Simulation summary

Compound  Symmetry  Case  Method  Remark  Result  experiment
Co6Ag  C2/m  -  r²SCAN  -  density ρ 9.275 g/cm^3; average nearest-neighbor distance 2.460 angstrom; cell length a 8.422 angstrom; unit-cell edge length b 2.558 angstrom; c 7.699 angstrom; lattice angle β of the conventional cell 95.00 deg  -
Sc2CoAs  Amm2, #38  (010)-plane biaxial strain: +2.4%  WC  -  density of states N(E) averaged over approximately E_F ± 0.2 eV 0.543 states/eV per atom; ⟨v_F⟩ 2.047 10⁵ m/s  -
Bi6O8S  R-3, #148  at 5 gigapascals  HSE06  -  calculated E_g 2.6 eV  -
Mn4Fe2GeSi  P-4m2, #115  (001)-plane biaxial strain: -3.6%  PBEsol  doubtful  net magnetization 0.5 Bohr magnetons per atom  -
Pb3CdSe2Te2  R-3m, #166  (11-20)-plane biaxial strain: +0.75%  B3PW91  -  calculated E_g 1.4 eV  -
wurtzite-derived Mg2PN3  -  +1.5% uniaxial deformation along [001]  r²SCAN  -  mean atomic volume 11 Å^3/atom  unstrained Mg2PN3 (Cmc21): volume 10.87 Å³/atom (diffraction)
Cd2MgSbBi  Cmc21, #36  -  MACE-MPA-0 (machine-learned potential)  -  ΔH_f 0.0 eV atom⁻¹  -
Pb2MgSeTe2  I4/mmm, #139  -  HSE06  -  calculated E_g 1.1 eV  -
RbLiAg2Se2  C2/m, #12  -  r²SCAN  -  mean atomic volume 32 Å^3/atom  -
Ba3ZnSe4  R-3c, #167  -  MACE-MPA-0 (machine-learned potential)  -  lowest Γ-point phonon frequency excluding acoustic modes (imaginary reported as negative) 49.91 1/cm  -
Fe3Co2Al3  R3m, #160  at 3 gigapascals  BEEF-vdW  -  net magnetization 0.4 Bohr magnetons per atom  -
CaHfPb2O6  P4mm, #99  -  LDA+U  doubtful  harmonic mean of the directional hole effective masses 1.686 m0  -
Au2CoSn  F-43m  -  HSEsol  -  calculated E_g 0.0 eV  -
PdPtBi2O8  P2/m  -0.5% biaxial strain in the (100) plane  PBEsol+DMFT  doubtful: the cells may differ in a second way, such as a distortion that only some of them made, so their differences needn't come from the stated change  maximum dynamically screened moment of a d shell in the paramagnetic state 0.206 Bohr magnetons; quasiparticle mass enhancement factor m*/m_b 1.108  -
indium(III) antimonide  Pmna, #53  -  PBEsol  -  density of states N(E) averaged over approximately E_F ± 0.4 eV 0.507 states/eV per atom  -
InSbSe4  C2/m  -  r2SCAN+rVV10  -  density of states N(E) averaged over approximately E_F ± 0.2 eV 0.436 states/eV per atom  -
SrCaTi4O10  P1, #1  (100)-plane biaxial strain: -1%  PBEsol  -  electron band mass 1.19 m0  -
Cd4OS3  Pmn21  +3% uniaxial strain along [100], other dimensions held  PBEsol+D3  -  calculated E_g 0.7 eV  -
FeGe2  I4/mcm  -  rVV10  -  DOS spin polarization near E_F -12.56 %; maximum site-projected spin moment 1.280 Bohr magnetons  ordered moment 1 μB (for Fe, 4.2 K, approximate)
Ti6C3S2  C2/m, #12  -  MACE-MPA-0 (machine-learned potential)  -  mean atomic volume 13 Å^3/atom  -
Y6GeTe3Se2  C2/m  -  r²SCAN  -  Debye temperature from elastic wave velocities 292.7 K  -
La6Co2Pt  P-31m  -  PBEsol  -  mean atomic volume 31 Å^3/atom  -
CaZnAsI  R-3m, #166  -  MACE-MPA-0+D3(BJ) (machine-learned potential)  without LO-TO splitting  top zone-centre optical mode 240 1/cm  -
TaAu6Sb  P4/mmm, #123  -  HSE12s  -  elastic stiffness coefficient c33 131.5 GPa; elastic stiffness coefficient c44 11.42 GPa; Hill-averaged Poisson ratio 0.481; longitudinal sound velocity v_l (polycrystalline) 2.873 km/s; S-wave velocity of the polycrystalline material 0.555 km/s; Debye temperature from elastic wave velocities 71.27 K  -
TaFeSb  P63mc, #186  -  r²SCAN  -  calculated E_g 0.3 eV  TaFeSb (F-43m): band gap 0.53 eV (room-temperature FTIR reflectance)
Sn2Sb2Te3S2  Cm, #8  (100) biaxial strain, ε_∥ = -4.5%, ε_⊥ = 0  PBEsol  -  strain energy per atom 47.37 meV per atom; half-trace of the in-plane stress tensor (compression negative) -5.906 GPa  -
La2Mo2Al2C  C2/m, #12  fixed La2Fe2Al2C cell  PBEsol  -  density of states N(E) averaged over approximately E_F ± 0.2 eV 0.834 states/eV per atom  -
hafnium germanate  Cmmm, #65  -  r²SCAN  -  harmonic mean of the directional hole effective masses 1.689 m0  -
InScZnO4  R3m  +1% biaxial strain in the (0001) plane  WC  -  electron band mass 0.25 m0  -
Ti2Ni4ZnAl  P-3m1  -2.4% uniaxial strain along [1-100]  HSE06  -  calculated E_g 0.0 eV  -
PdPtGe2S6  Cm, #8  -  r2SCAN+rVV10  -  ⟨d_NN⟩ (Ge site, 4-fold coordination) 2.236 angstrom  -
Mn2ZnGa  I4/mmm, #139  -  HSE06  -  calculated E_g 0.0 eV  -